Simulation summary

crystal, space group, system, theory, remark, result, experimental value
cubic bismuth germanate (Bi₄Ge₃O₁₂), "I4̄3d, cubic", -, r2SCAN+D3(BJ)-ATM, -, formation energy -1.63 eV per atom, -
Fe7Ga3, C2/m, -, hybrid DFT (HSE06), doubtful: it includes the strain energy of another functional's geometry, formation energy -0.10 eV per atom, -
monoclinic Pt₂AuAg₈, "C2/m, monoclinic", -, DFT-PBEsol, -, bulk modulus 147 GPa, -
Al4N3P, P3m1, "Se substituting for P, 1 in 4", DFT (LDA), doubtful: it includes the strain energy of another functional's geometry, substitution energy 0.42 eV, -
monoclinic RbK₃Cu₂As₂, "Pm, monoclinic", -, hybrid DFT (HSE06), -, computed widest gap near the Fermi level 1.693 eV; computed gap between filled and empty levels 1.693 eV, -
wurtz-stannite MgCu₂SiS₄, -, "Ni(Si) defect, substituted fraction x = 1/4", DFT-PBEsol, -, net spin moment of the cell 2 μB; largest spin moment on one atom 0.939 μB, -
cubic Co₃Al, "Fm3̄m, cubic", -, PBEsol+DMFT, -, largest lasting moment of a d shell in the paramagnet 1.516 μB; largest instantaneous moment of a d shell 1.833 μB; mass enhancement of the quasiparticles 4.322, -
tetragonal Sr₂AgGa, "P4/mmm, tetragonal", "V(Ga)⁰ defect, 32-atom simulation cell", SOGGA11, -, density of states within about 0.4 eV of the Fermi level 0.703 states/eV per atom, -
tetragonal Cu₂AlBS₄, "I4̄, tetragonal", "(100) face, 12.7 Å slab", hybrid DFT (HSE06), -, mean distance to the nearest neighbour 2.037 Å; distance between the film's outermost nuclei 13.35 Å; shortest distance between two atoms 1.732 Å, -
Tl4Br3At, Cmmm, "Zn substituting for Tl (next to 2 At and 4 Br), 1 in 16", DFT-PBEsol, "doubtful: the moment doesn't fit the electron count, so bands are partly filled on this k-mesh", net spin moment of the cell 0.553 μB; largest spin moment on one atom 0.200 μB, -
monoclinic La₄OsRhFe₂Si₈, "Cm, monoclinic", -, MACE-MPA-0 (machine-learned potential), -, transverse speed of sound in a polycrystal 3.172 km/s; elastic Debye temperature 394.2 K, -
monoclinic WSnS₄, "Cm, monoclinic", "2D form, 4-layer-thick film", DFT (r2SCAN), doubtful: the result may have an error that comes from the set-up or the analysis, work function 6.00 eV, -
monoclinic Na₆CdGe₂, "C2/m, monoclinic", -, HSE12s, -, computed band gap 0.00 eV, -
rhombohedral LiSc₂NbO₆, "R3, rhombohedral", "Mo(Nb) defect, substituted fraction x = 1/4", r2SCAN+D3(BJ)-ATM, -, net spin moment of the cell 1 μB, -
tetragonal La₂Zn₃GaGe₄, "P4̄m2, tetragonal", "V(La)⁰ defect, 30-atom supercell, referenced to the pure elements", hybrid DFT (HSE06), doubtful: it includes the strain energy of another functional's geometry, formation energy 2.83 eV, -
Ca2ZnO3, Cmc21, -, hybrid DFT (HSE06), -, computed smallest direct gap 4.172 eV, -
Y2IrNi3, R-3m, "neutral Ni vacancy, 24-atom cell, from the pure elements", DFT-PBEsol, -, formation energy 2.13 eV, -
monoclinic molybdenum tetrachloride (MoCl₄), "C2/m, monoclinic", -, rVV10, -, shear modulus (Hill average) 11.01 GPa; Young's modulus (Hill average) 28.65 GPa; Poisson's ratio (Hill average) 0.301, -
tetragonal Hf₂Ir₂CoNiAl₂, "P4̄m2, tetragonal", -, DFT-PBEsol, -, volume 14.6 Å³ per atom, -
NbCu2, I4/mmm, -, hybrid DFT (HSE06), -, computed band gap 0.00 eV, -
rhombohedral RhPd₃Te₆, "R3, rhombohedral", "Br(Te) defect (site 2 of 2), substituted fraction x = 1/18", HISS, -, density of states within about 0.4 eV of the Fermi level 0.373 states/eV per atom, -
orthorhombic NbAu, "Cmme, orthorhombic", "(100) face, 5.4 Å slab", SevenNet-l3i5 (machine-learned potential), doubtful, surface energy 1.03 J/m², -
trigonal Sr₄Ir₂O₉, "P3̄m1, trigonal", -, MACE-MPA-0 (machine-learned potential), -, bulk modulus 90 GPa, -
SnGe2SeTe2, Cm, "(010) surface, 6.3 Å film", optB86b-vdW, -, ionization energy 4.72 eV, -
rhombohedral CsYbCl₃, "R3̄m, rhombohedral", "K(Cs) defect, substituted fraction x = 1/7", hybrid DFT (HSE06), -, computed widest gap near the Fermi level 2.936 eV; computed gap between filled and empty levels 2.936 eV, -
SrSc2O4, Cmcm, "Lu substituting for Sc, 1 in 12", DFT (r2SCAN), -, computed widest gap near the Fermi level 3.269 eV; computed gap between filled and empty levels 3.269 eV, -
orthorhombic ZnGaSnSb₃, "Imm2, orthorhombic", -, DFT-PBEsol, -, density of states within about 0.4 eV of the Fermi level 0.105 states/eV per atom, -
tetragonal IrRh₄, "I4/m, tetragonal", -, hybrid DFT (HSE06), -, density of states within about 0.2 eV of the Fermi level 0.926 states/eV per atom, -
Ruddlesden-Popper Ba2ZrO4, I4/mmm, -, DFT (r2SCAN), -, lattice constant a 4.196 Å; lattice constant c 13.47 Å, "a = 4.205, c = 13.587 Å (diffraction)"
rhombohedral Ta₂NbWC₄, "R3m, rhombohedral", "(112̄0) face, 6.2 Å slab", DFT (r2SCAN), -, mean distance to the nearest neighbour 2.087 Å; distance between the film's outermost nuclei 4.877 Å; shortest distance between two atoms 2.010 Å, -
monoclinic AuCuF₆, "P2₁/c, monoclinic", -, DFT (r2SCAN), doubtful: the gap is so narrow that the bands may be crossed or inverted, computed smallest direct gap 0.370 eV, -
hexagonal TiPd₂In, "P6₃/mmc, hexagonal", -, PET-MAD-S 1.6 (machine-learned potential), -, shear modulus (Hill average) 41.28 GPa; Young's modulus (Hill average) 112.1 GPa; elastic constant C11 199.8 GPa; elastic constant C12 121.6 GPa; elastic constant C13 84.78 GPa; elastic constant C33 206.3 GPa, -